Computed values

Formula  Symmetry  System  Functional  Remark  Result  experimental value
AuCu3-type YPd3  -  -  BLYP  -  mean atomic volume 18.6 Å³/atom  volume 16.74 Å³/atom (diffraction)
Tl2Hg3Se4  C2/c  -  HSEsol  -  a-axis lattice constant 11.991 Å; b lattice parameter 6.898 Å; unit-cell parameter c 13.327 Å; unit-cell angle β 115.49 °  -
rocksalt MgS  Fm-3m  -  DFT (PBEsol)  -  mean atomic volume 17.4 Å³/atom  volume 17.61 Å³/atom (diffraction)
hexagonal ReB2  -  -  r2SCAN meta-GGA  -  stiffness matrix element C33 1078 GPa; stiffness matrix element C44 278 GPa; stiffness matrix element C66 257 GPa  C33 1023 GPa (hexagonal ReB2 type, 295 K, resonant ultrasound spectroscopy), C44 269 GPa (hexagonal ReB2 type, 295 K, resonant ultrasound spectroscopy), C66 241 GPa (hexagonal ReB2 type, 295 K, resonant ultrasound spectroscopy)
TiOBr  Pmmn  -  r2SCAN meta-GGA  -  a-axis lattice constant 3.504 Å; b lattice parameter 3.772 Å; unit-cell parameter c 8.800 Å  a = 3.485 Å (short in-plane axis, on the paper's own axes)
MnV2O4  Fd-3m  -  r²SCANh  -  magnetization M 0.43 μB/atom  saturation moment per atom 0.293 μB (spinel, 4 K)
Bi2I4O13  P2_12_12_1  -  MS2  -  a-axis lattice constant 5.741 Å; b lattice parameter 12.337 Å; unit-cell parameter c 16.895 Å  a = 5.683, b = 12.394, c = 16.849 Å (163 K, diffraction, on the paper's own axes)
paraelectric SbSI  -  -  r²SCAN+D4  -  isotropic shear modulus 10.7 GPa; polycrystalline elastic modulus E 27.0 GPa; Poisson's ratio of a randomly oriented polycrystal 0.260; stiffness matrix element C11 27.4 GPa; stiffness matrix element C12 8.5 GPa; stiffness matrix element C13 8.1 GPa  -
rocksalt CaO  -  -  BEEF-vdW  -  compressional wave velocity vp 7.80 km s⁻¹; S-wave velocity VS 4.74 km s⁻¹; ΘD 642 K  longitudinal speed of sound 8.094 km/s (300 K, isotropic average from elastic moduli), transverse speed of sound 4.932 km/s (rock salt, 298 K, Hill average of single-crystal constants, ultrasonic pulse), Debye temperature 674.9 K (rock salt, 298 K, from elastic constants, Hill average, pulse ultrasonics)
Gd3Ga5O12  Ia-3d  -  r²SCANh  -  ΘD 517 K  Debye temperature 515 K (garnet, from elastic constants)
C14 Laves phase TaFe2  -  -  MACE-MPA-0 (a learned potential that was trained on PBE), at its own relaxed structure and not DFT's  -  ΔEf -0.20 eV atom⁻¹  formation enthalpy -13.8 kcal/mol (298 K)
bcc Li  -  -  PET-OMAD, Reuss's bound at 300 K, on a structure that the potential relaxed and DFT didn't  -  bulk modulus B0 12 GPa  bulk modulus 11.6 GPa (experimental value quoted from Kittel's table)
pyrite-type SiAs2  Pa-3  -  r²SCAN+rVV10  -  crystal cohesive energy 3.64 eV atom⁻¹  -
beryllonite (NaBePO4)  -  -  revPBE+D3  -  ΔEf -2.40 eV atom⁻¹  -
CrAs  Pnma  -  vdW-DF2  -  mean atomic volume 18.0 Å³/atom  volume 15.57 Å³/atom (diffraction)
inverse spinel MgIn2S4  Imma  -  HSE06+D3  -  bulk modulus B0 82 GPa  -
h-YInO3  -  -  DFT-LDA  -  ΔEf -2.90 eV atom⁻¹  -
bunsenite (NiO)  -  -  r²SCAN, with HSE06's ε∞  -  total (electronic + ionic) dielectric constant 12.3  static permittivity 11.7
braunite (Mn7SiO12)  -  -  revPBE+D3  D3 may have made this false  ΔEf -1.90 eV atom⁻¹  formation enthalpy -4260 kJ/mol (braunite, 298.15 K)
KNb3O8  Cmcm  -  r²SCAN+D4  the highest polar mode's  TO phonon wavenumber at the Brillouin zone centre 997 cm^-1  -
vacancy-ordered double perovskite Cs2TeI6  -  -  HSEsol  -  ΔEf -0.90 eV atom⁻¹  -
B1 NaH  -  -  vdW-DF2  -  mean atomic volume 13.9 Å³/atom  volume 14.53 Å³/atom (diffraction)
rock-salt ScN  Fm-3m  -  rVV10  -  ΔEf -2.03 eV atom⁻¹  formation enthalpy -75 kcal/mol (298 K)
MgCu2 Laves phase  -  r2SCAN-optimized structure  RPA  -  crystal cohesive energy 2.75 eV atom⁻¹  -
Ba2V4Te3O18  C2/c  -  r²SCAN+D3  -  theoretical energy band gap 3.17 eV  -
Sc2Al  P6_3/mmc  -  PBE0  -  magnetization M 0.13 μB/atom  -
C40 VSi2  -  -  r2SCAN meta-GGA  -  a-axis lattice constant 4.530 Å; unit-cell parameter c 6.325 Å  a = 4.562 Å (hexagonal)
Ag7PbP3S12  P2_1/c  r2SCAN-optimized structure  r²SCANh  -  theoretical energy band gap 2.63 eV  Ag7PbP3S12 (monoclinic): band gap 2.09 eV
B2 HoRh  -  -  r²SCAN+rVV10  4f moments left out  magnetization M 0.00 μB/atom  -
chalcopyrite ZnSnSb2  -  -  r²SCAN0  -  ΔEf -0.17 eV atom⁻¹  -
columbite CoNb2O6  -  -  r²SCAN0  -  magnetization M 0.33 μB/atom  -
inverse spinel NiFe2O4  Imma  -  HSE06 hybrid DFT  the highest polar mode's  TO phonon wavenumber at the Brillouin zone centre 689 cm^-1  -